DFT results

purple plague (AuAl2) (Fm-3m), Mg substituting for Al, 6.25% Mg by HSE06 -> electronic DOS in a window of about ±0.4 eV centered on the Fermi energy 0.254 states/eV per atom
GaPd₂MgSr (I-4m2, No. 119), Zn_Ga center, substituted fraction x = 1/5 by PBEsol -> electronic DOS in a window of about ±0.4 eV centered on the Fermi energy 0.437 states/eV per atom
Au3Cu (C2/m), Hg substituting for Au (site 2 of 3), 1 in 24 by HSE06 -> electronic DOS in a window of about ±0.4 eV centered on the Fermi energy 0.250 states/eV per atom
Zn₉Ru₂La₃ (C2/m, No. 12), Oᵢ× center, 28-atom host supercell by PBEsol -> electronic DOS in a window of about ±0.4 eV centered on the Fermi energy 0.556 states/eV per atom
C54-TiSi₂ by TM -> electronic DOS in a window of about ±0.4 eV centered on the Fermi energy 0.367 states/eV per atom
Ta₂ZrSi₂ (P4/mbm, No. 127), W_Zr center, substituted fraction x = 1/6 by optB88-vdW -> electronic DOS in a window of about ±0.4 eV centered on the Fermi energy 0.437 states/eV per atom
RaCoTeO6 (P312), neutral Cu interstitial, 27-atom cell by LAK -> electronic DOS in a window of about ±0.4 eV centered on the Fermi energy 0.249 states/eV per atom, spin polarisation of the electronic states near the Fermi level 65.67 %, net magnetic moment of the simulation cell (spin only) 10 μ_B, highest spin magnetic moment among all atomic sites 2.754 μ_B
CoHfSr₂O₆ (I4/mmm, No. 139) by r²SCAN -> electronic DOS in a window of about ±0.4 eV centered on the Fermi energy 0.342 states/eV per atom, spin polarisation of the electronic states near the Fermi level -91.45 %, highest spin magnetic moment among all atomic sites 0.720 μ_B
Ti₅As₂S (Pbam, No. 55), Se_S center, substituted fraction x = 1/4 by LAK -> electronic DOS in a window of about ±0.4 eV centered on the Fermi energy 0.655 states/eV per atom
Sr3Ag9In2 (C2/m), Ca substituting for Sr (18-fold site), 1 in 6 by PBEsol -> electronic DOS in a window of about ±0.4 eV centered on the Fermi energy 0.420 states/eV per atom
InPd₂Sr (R-3m, No. 166) by r²SCAN -> electronic DOS in a window of about ±0.4 eV centered on the Fermi energy 0.455 states/eV per atom
AlFeCo₂ (Fm-3m, No. 225) by LDA -> electronic DOS in a window of about ±0.4 eV centered on the Fermi energy 0.576 states/eV per atom, spin polarisation of the electronic states near the Fermi level -25.52 %, highest spin magnetic moment among all atomic sites 2.617 μ_B [expt.: CoFe0.5Al0.5 (Pm-3m): ordered moment = 2.68 μB (film, 10 nm, for Fe, 300 K, XMCD sum rules)]
AlGa₂Mn₃ (P2/m, No. 10) by r²SCAN -> electronic DOS in a window of about ±0.4 eV centered on the Fermi energy 0.491 states/eV per atom, spin polarisation of the electronic states near the Fermi level -27.78 %, highest spin magnetic moment among all atomic sites 2.993 μ_B
Cu₂AuPt₉ (P4/mmm, No. 123), Zn_Au center, substituted fraction x = 1/4 by optPBE-vdW -> electronic DOS in a window of about ±0.4 eV centered on the Fermi energy 0.918 states/eV per atom
Ti4MnIr (P4/mmm), Ag substituting for Ir, 1 in 4 by PBEsol -> electronic DOS in a window of about ±0.4 eV centered on the Fermi energy 1.195 states/eV per atom, highest spin magnetic moment among all atomic sites 0.000 μ_B
Mg2Pd9In (P4/mmm), neutral Mg vacancy, 24-atom cell by r²SCAN -> electronic DOS in a window of about ±0.4 eV centered on the Fermi energy 0.836 states/eV per atom
ZnPt₂Fe (P4/mmm, No. 123), Cr_Fe center, substituted fraction x = 1/8 by r²SCAN -> electronic DOS in a window of about ±0.4 eV centered on the Fermi energy 0.464 states/eV per atom, spin polarisation of the electronic states near the Fermi level -27.49 %, net magnetic moment of the simulation cell (spin only) 29.28 μ_B, highest spin magnetic moment among all atomic sites 3.382 μ_B
D022 Al₃Ti (I4/mmm, No. 139), Au_Ti center, substituted fraction x = 1/9 by r²SCAN -> electronic DOS in a window of about ±0.4 eV centered on the Fermi energy 0.421 states/eV per atom
TiWO₄ (Pmc2₁, No. 26), F_O center (next to 2 W), substituted fraction x = 1/16 by PBEsol (remark: doubtful: the average over energy may be far from the value at the Fermi level itself, and can even change the other way) -> electronic DOS in a window of about ±0.4 eV centered on the Fermi energy 0.366 states/eV per atom
PdTe (R-3m, No. 166), Hᵢ× center, 28-atom host supercell by HSE06 -> electronic DOS in a window of about ±0.4 eV centered on the Fermi energy 0.401 states/eV per atom
NiAs-type AlAs, S_As center, S doping level: 8.33% by HSE06 -> electronic DOS in a window of about ±0.4 eV centered on the Fermi energy 0.085 states/eV per atom
ScYSe₂ (P4/mmm, No. 123), Sc_Se× center (next to 4 Sc and 2 Y), 32-atom host supercell by r²SCAN -> electronic DOS in a window of about ±0.4 eV centered on the Fermi energy 0.591 states/eV per atom
Au₄YCa₃ (Im-3m, No. 229), Na_Ca center, substituted fraction x = 1/12 by PBEsol -> electronic DOS in a window of about ±0.4 eV centered on the Fermi energy 0.612 states/eV per atom
Cu3Au-type Pt₃Ti, As_Pt center, substituted fraction x = 1/24 by PBEsol -> electronic DOS in a window of about ±0.4 eV centered on the Fermi energy 0.842 states/eV per atom